DFT results

- NbP in I41md, No. 109, (001) plane strained biaxially by +1.6%: PBEsol atomic volume 15.8 Å^3/atom
- RbSnBr3 in Pm-3m, No. 221, (111) plane strained biaxially by -0.5%: PBE electron effective mass 0.13 mₑ
- NiAuAg6In4 in Cm: r2SCAN shortest In nearest-neighbour distance 2.772 Å, longest In bond length in the first coordination shell 3.242 Å
- BAl2N3 in I-4m2, No. 119: PBEsol atomic volume 8.8 Å^3/atom
- YAlO3 in R-3c, No. 167: LDA atomic volume 9.8 Å^3/atom [lab value: YAlO3 (P63/mmc): volume 12.34 Å³/atom (diffraction)]
- FePtPdNi in R3m, -1% biaxial strain in the (10-10) plane: PBEsol DOS within ~0.2 eV of EF 1.010 states/eV per atom, avg. Fermi velocity vF 3.426 10⁵ m/s, spin polarization near the Fermi level -45.29 %, maximum atom-resolved spin moment 2.819 μ_B, E(ε) − E(0) 3.279 meV/atom, half-trace of the in-plane stress tensor (compression negative) -3.935 GPa
- NaLiNb2O6 in R3, +3% uniaxial strain along [0001], other dimensions held: LDA calculated Eg (direct) 3.174 eV
- ZrTi3S8 in C222, No. 21, (001) plane strained biaxially by -1.5%: r2SCAN longest Zr bond length in the first coordination shell 2.518 Å, out-of-plane strain normal to (001) 1.101 %
- HfNb2TiC4 in C2/m: PBEsol DOS within ~0.2 eV of EF 0.317 states/eV per atom
- NiSi in Pmmn: r2SCAN DOS within ~0.2 eV of EF 0.257 states/eV per atom, avg. Fermi velocity vF 6.107 10⁵ m/s
- Si4C3Ge in P3m1, No. 156: rVV10 DOS within ~0.2 eV of EF 0.211 states/eV per atom
- Zn3STe2 in C222, No. 21: PBE atomic volume 26.8 Å^3/atom
- MgZnCl4 in C2/m, No. 12, (100) plane strained biaxially by -1.6%: PBE+D3(BJ) atomic volume 21.3 Å^3/atom
- WMoSe4, sheet, +3.6% uniaxial strain in its plane, at right angles to a shortest lattice vector, other dimensions held: HSE06 valence band maximum below the vacuum level 5.68 eV
- In in Im-3m, No. 229: PBEsol mass per unit volume 7.414 g/cm^3, average distance from each atom to its closest neighbor 3.221 Å, cell parameter a 3.719 Å, average distance from the In site to its 8 nearest neighbors 3.221 Å [lab value: In (face-centred tetragonal, I4/mmm): density 7.3 g/cm³ (293.2 K)]
- AuCuSn2 in P-3m1, No. 164, under uniaxial strain of +3% in the [1-100] direction: PBEsol strain averaged over the two transverse directions -1.153 %
- LiZnN in P-43m, No. 215: r2SCAN0 calculated bandgap energy 3.21 eV [lab value: LiZnN (F-43m): band gap 1.98 eV (photoacoustic spectroscopy)]
- Ag9Au5 in P3m1, No. 156: PBE (remark: doubtful: it includes the strain energy of another functional's geometry) ΔEf 0.01 eV per atom
- Al4TeSeS2 in P3m1, No. 156: r2SCAN+D3(BJ) mass per unit volume 3.178 g/cm^3, average distance from each atom to its closest neighbor 2.435 Å, cell parameter a 3.738 Å, lattice parameter c 16.35 Å, average distance from the Al site to its 4 nearest neighbors 2.470 Å
- Li4Hg2SiGeO8 in Pm, No. 6: PBEsol (remark: doubtful) orientationally averaged effective hole mass (harmonic average) 1.410 mₑ
- Co in Fm-3m, No. 225: PBEsol elastic modulus C12 200.9 GPa, elastic modulus C44 169.3 GPa, maximum atom-resolved spin moment 1.678 μ_B, ν (Hill average) 0.293, isotropic aggregate VP 6.602 km/s, vt (polycrystal) 3.572 km/s [lab value: C12 160 GPa (298 K), C44 92 GPa (298 K), Poisson's ratio 0.337 (β (fcc), 298 K); Co (P63/mmc): longitudinal speed of sound 5.73 km/s (polycrystal), transverse speed of sound 3000 m/s; Co (cubic close-packed (fcc), nanocrystalline, Fm-3m): ordered moment 1.8 μB (film, 21.6 nm, for Co, 300 K, SQUID magnetometry)]
- FeSi-type OsSi in P213, No. 198: LDA (remark: without LO-TO splitting) ω_max(Γ) 482 cm^-1
- Mo7CrN8 in Cm, No. 8: PBE atomic volume 9.9 Å^3/atom
- AlBNAs in P3m1, No. 156: PW91 DOS within ~0.2 eV of EF 0.118 states/eV per atom
- TaZn2 in Fd-3m, No. 227: revPBE (remark: without LO-TO splitting) ω_max(Γ) 350 cm^-1
- wurtzite SiGe, under uniaxial strain of -1.5% in the [1-100] direction: GFN1-xTB (tight binding) lowest optical-branch frequency at the BZ center (negative for an imaginary mode) 61.82 cm^-1
- hexagonal perovskite RbNiCl3, (0001) plane strained biaxially by -3%: WC magnetization M 0.40 μB per atom
- CuPt-ordered InGaSb2 in R3m, No. 160: HSEsol calculated bandgap energy 0.00 eV [lab value: Ga0.5In0.5Sb (alloy, F-43m): band gap 0.43 eV]
- CdZnSe2 in P-4m2: PBE0 calculated Eg (direct) 2.308 eV [lab value: CdZnSe2 (alloy, F-43m): band gap 2.1 eV (experimental value quoted from Adachi's 2009 compilation)]
- CdHgSeTe in R3m, No. 160: HSE06+D3(BJ) calculated Eg (direct) 0.297 eV
- Ni3Cu3Sn2 in Amm2, No. 38, (001) plane strained biaxially by -0.75%: MACE-MPA-0 (machine-learned potential) atomic volume 13.5 Å^3/atom
- RbKBrI in P4/mmm, No. 123, (001) plane strained biaxially by +1.2%: PBE atomic volume 46.2 Å^3/atom